Within HSE06@PBE, YInN2 (P-3m1) is found to have a theoretical minimum direct band gap of 1.957 eV. K2PbSnO3 (C2) (+1% biaxial strain in the (001) plane) was studied in PBE+D3(BJ), where its theoretical minimum direct band gap equals 1.159 eV. Ga2Al2P3As (Amm2) was studied in HSE03, where its theoretical minimum direct band gap equals 2.045 eV. Within GGA-PBEsol, Mg5Hg2O7 (R-3m) is found to have a theoretical minimum direct band gap of 1.054 eV. A 2D slab of HfTiS4 was studied in HSE, where its theoretical minimum direct band gap equals 1.260 eV. BN (Fmm2) (biaxially strained by -1.5% in the (010) plane) was studied in rev-vdW-DF2, where its theoretical minimum direct band gap equals 4.609 eV. Experimentally, BN (hexagonal (layered), P63/mmc) has a smallest direct gap of 6.42 eV (film, 300 K, photocurrent excitation spectroscopy). Zn4GeSi3Sb8 (P-4) was studied in HSE06@PBE, where its theoretical minimum direct band gap equals 0.855 eV. BaSrZrTiO6 (Pmm2) (-1.6% uniaxial strain along [001]) was studied in HSE, where its theoretical minimum direct band gap equals 3.889 eV. HfO2 (Pa-3) was studied in HSE, where its theoretical minimum direct band gap equals 6.172 eV. When HfO2 (phase not stated) is measured, the smallest direct gap is 5.9 eV. Within HSE06@PBE, Ga4AlP5 (Imm2) (biaxially strained by -3.6% in the (001) plane) is found to have a theoretical minimum direct band gap of 2.477 eV. AlNO4 (I-4) was studied in mBJ, where its theoretical minimum direct band gap equals 8.743 eV. CdZnTi2O6 (R3) (+1% biaxial strain parallel to (0001), zero out-of-plane strain) was studied in PW91, where its theoretical minimum direct band gap equals 3.119 eV. GeHf2O6 (C222) was studied in HSE, where its theoretical minimum direct band gap equals 5.990 eV. Within HSE06@PBE, HfZrSi2O8 (I-4m2) ([001] axis strained uniaxially by +3%) is found to have a theoretical minimum direct band gap of 7.189 eV. Ge2SSe (Pmn21) ([100], [001] shear strain component = +3.6%) was studied in HSE06@PBE, where its theoretical minimum direct band gap equals 1.692 eV. Measurements on unstrained Ge2SSe (alloy, Pnma) find a smallest direct gap of 1.38 eV (polarised absorption and photoreflectance). Within HSE06@PBE, Ag3YBr6 (Fm-3m) is found to have a theoretical minimum direct band gap of 2.079 eV. LiNbO3-type ZnGeO3 (R3c) was studied in GGA-PBEsol, where its theoretical minimum direct band gap equals 1.635 eV. A sheet of HfS3 was studied in GGA-PBEsol, where its theoretical minimum direct band gap equals 1.032 eV. Within HSE, Al4P2AsSb (Pmm2) (biaxially strained by -3% in the (010) plane) is found to have a theoretical minimum direct band gap of 0.745 eV. Within HSE06@PBE, a sheet of Ga4N3Cl3 is found to have a theoretical minimum direct band gap of 3.926 eV. Within PW91, InAl2P2As (P3m1) is found to have a theoretical minimum direct band gap of 1.495 eV. CaMg2Bi2 (P-3m1) ([11-20] axis strained uniaxially by -1.5%) was studied in GW (G0W0 from PBEsol), where its theoretical minimum direct band gap equals 1.105 eV. AlGa3O6 (Cm) was studied in GGA-PBEsol, where its theoretical minimum direct band gap equals 2.821 eV. Experiment gives Al0.5Ga1.5O3 (alloy, monoclinic beta, C2/m) a band gap of 5.15 eV (film, XPS energy loss onset). CsNaCl2 (R-3m) was studied in GW (G0W0 from PBE), where its theoretical minimum direct band gap equals 7.171 eV.